{"compound": "HfZrTiTe6", "space_group": "P312, trigonal", "method": "HSEsol+SOC", "density of states within about 0.4 eV of the Fermi level [states/eV per atom]": 0.274}
{"compound": "Ag2VPO6", "space_group": "C2/m, monoclinic", "system": "under an applied pressure of 2 GPa", "method": "DFT (PBEsol)", "mean electronic relative permittivity": 5.350, "long-wavelength refractive index (mean over directions)": 2.313}
{"compound": "CaInO2Br", "space_group": "C2/m, monoclinic", "method": "DFT (PBEsol)", "remark": "without LO-TO splitting", "top optical phonon [cm-1]": 559}
{"compound": "SrMgZnAl2", "space_group": "Imm2, orthorhombic", "method": "SevenNet-l3i5 (machine-learned potential)", "volume [Å³/atom]": 23}
{"compound": "Ga4AlAs3Sb2", "space_group": "R3m, rhombohedral", "method": "DFT (PBEsol)", "remark": "without LO-TO splitting", "top optical phonon [cm-1]": 356}
{"compound": "Ta4Se3S5", "space_group": "P3m1, trigonal", "method": "HSE06+D3(BJ)", "volume [Å³/atom]": 19}
{"compound": "Cs2TaBiO6", "space_group": "Fm-3m, cubic", "method": "r2SCAN meta-GGA", "density [g/cm³]": 8.335, "mean distance to the nearest neighbour [Å]": 2.230, "lattice constant a [Å]": 8.430, "mean distance from the Cs site to its 12 nearest neighbours [Å]": 2.982}
{"compound": "CuCd2As2O8", "space_group": "P-1", "method": "HSE06 hybrid DFT", "lattice constant a [Å]": 5.027, "lattice constant b [Å]": 5.755, "lattice constant c [Å]": 7.048, "density [g/cm³]": 5.189, "mean distance to the nearest neighbour [Å]": 1.784, "mean distance from Cd to its 5 nearest neighbours [Å]": 2.272}
{"compound": "N", "space_group": "P63/mmc", "system": "at 1.5 GPa", "method": "DD-PBE0", "computed smallest direct gap [eV]": 13.48, "measured": "N2 (Pa-3): optical gap = 8.5 eV (film, 6 K, VUV absorption)"}
{"compound": "EuP2O4I", "space_group": "P4/mmm", "method": "MACE-MPA-0 (machine-learned potential)", "energy of formation [eV/atom]": -1.4}
{"compound": "Ra4BiP3H4", "space_group": "R3m, rhombohedral", "method": "PET-MAD-S 1.6 (machine-learned potential)", "shear modulus (Hill average) [GPa]": 10.10, "Young's modulus (Hill average) [GPa]": 27.12, "elastic constant C11 [GPa]": 41.72, "elastic constant C12 [GPa]": 27.48, "elastic constant C13 [GPa]": 22.54, "elastic constant C33 [GPa]": 33.44}
{"compound": "Hg2SnGeAs4", "space_group": "I-42m, tetragonal", "method": "PET-MAD-S 1.6 (machine-learned potential)", "volume [Å³/atom]": 27}
{"compound": "Ca3Ag2Al", "space_group": "Cmmm, orthorhombic", "method": "LAK", "remark": "doubtful: it includes the strain energy of another functional's geometry", "energy of formation [eV/atom]": -0.2}
{"compound": "LaPdSn", "space_group": "P-62m", "system": "+1.5% uniaxial strain along [11-20]", "method": "DFT (PBEsol)", "volume [Å³/atom]": 23}
{"compound": "Ca2La4Sn2CN", "space_group": "I4/mmm, tetragonal", "method": "vdW-DF", "volume [Å³/atom]": 28}
{"compound": "CsNiH", "space_group": "Cmcm, orthorhombic", "method": "DFT (PBEsol)", "remark": "without LO-TO splitting", "top optical phonon [cm-1]": 1492}
{"compound": "K2AuF", "space_group": "R-3m, rhombohedral", "method": "HSE06 hybrid DFT", "computed smallest direct gap [eV]": 2.843, "hole mass (harmonic mean over directions) [m_e]": 1.160, "shear modulus (Hill average) [GPa]": 8.34, "Young's modulus (Hill average) [GPa]": 21.60, "elastic constant C11 [GPa]": 23.77, "elastic constant C12 [GPa]": 12.18}
{"compound": "IrCu7", "space_group": "Fm-3m, cubic", "method": "PBEsol+SOC", "computed band gap [eV]": 0.0}
{"compound": "Ga3Al5As4Sb4", "space_group": "R3m, rhombohedral", "method": "PET-OMAD-S (machine-learned potential)", "lowest optical phonon at the zone centre (negative if imaginary) [cm⁻¹]": 25.99, "mean lattice thermal conductivity at 300 K [W/(m K)]": 15.96, "lattice thermal conductivity across the c axis at 300 K [W/(m K)]": 18.54, "lattice thermal conductivity along the c axis at 300 K [W/(m K)]": 10.81, "mean lattice thermal conductivity at 300 K with a single isotope of each element [W/(m K)]": 16.14}
{"compound": "kesterite Cu2ZnGeS4", "space_group": "I-4, tetragonal", "method": "DD-RSH-CAM", "computed band gap [eV]": 2.4, "measured": "band gap = 2.25 eV (single crystal, spectroscopic ellipsometry at room temperature)"}
{"compound": "Ba2Sc2AsP", "space_group": "Imma, orthorhombic", "method": "HSE06 hybrid DFT", "volume [Å³/atom]": 33}
{"compound": "BeHgZn2Te4", "space_group": "P-4m2, tetragonal", "method": "DFT (PBEsol)", "remark": "doubtful", "mean electronic relative permittivity": 10.05, "long-wavelength refractive index (mean over directions)": 3.170}
{"compound": "SnZnS2", "space_group": "R3m, rhombohedral", "system": "(0001) in-plane biaxial strain of +1.5%", "method": "r2SCAN+rVV10", "strain normal to the (0001) plane [%]": -1.156}
{"compound": "HgZn3S2Te2", "space_group": "P3m1, trigonal", "method": "DFT (PBEsol)", "lowest optical phonon at the zone centre (negative if imaginary) [cm⁻¹]": 17.15}
{"compound": "CaGaSi", "space_group": "Pmmm, orthorhombic", "system": "lattice parameters set to SrGaSi values", "method": "HSE12+SOC", "computed band gap [eV]": 0.0, "measured": "unstrained CaGaSi (phase not stated): band gap = 0 eV (a metal, no gap)"}
{"compound": "Cd2SiGeP2Bi2", "space_group": "C2, monoclinic", "method": "r2SCAN meta-GGA", "highest zone-centre vibration of the computed cell [cm⁻¹]": 407.9, "energy of mixing from CdGePBi and CdSiPBi in the I212121 structure [meV/atom]": -0.961}
{"compound": "GaSi5", "space_group": "P-3m1", "method": "DFT (PBEsol)", "resistivity times mean free path, ρλ (along c) [10⁻¹⁶ Ω m²]": 5.177}
{"compound": "Ti2WNi", "space_group": "P4/mmm, tetragonal", "method": "DFT (PBEsol)", "remark": "without LO-TO splitting", "top optical phonon [cm-1]": 306}
{"compound": "CsRb2TlCl6", "space_group": "R3, rhombohedral", "method": "DFT (PBEsol)", "elastic constant C33 [GPa]": 14.39, "elastic constant C44 [GPa]": 6.32, "Poisson's ratio (Hill average)": 0.357, "longitudinal speed of sound in a polycrystal [km/s]": 2.508, "transverse speed of sound in a polycrystal [km/s]": 1.183, "elastic Debye temperature [K]": 119.5}
{"compound": "ScZrRuCu", "space_group": "F-43m, cubic", "system": "lattice parameters set to ScZrRuIr values", "method": "mBEEF", "computed band gap [eV]": 0.0}
{"compound": "Al5C3N", "space_group": "P63mc", "system": "+1% uniaxial strain along [11-20], other dimensions held", "method": "DFT (PBEsol)", "static permittivity": 16}
{"compound": "SrCaBi2O6", "space_group": "R3, rhombohedral", "method": "AM05", "mean electron mass [m_e]": 1.85}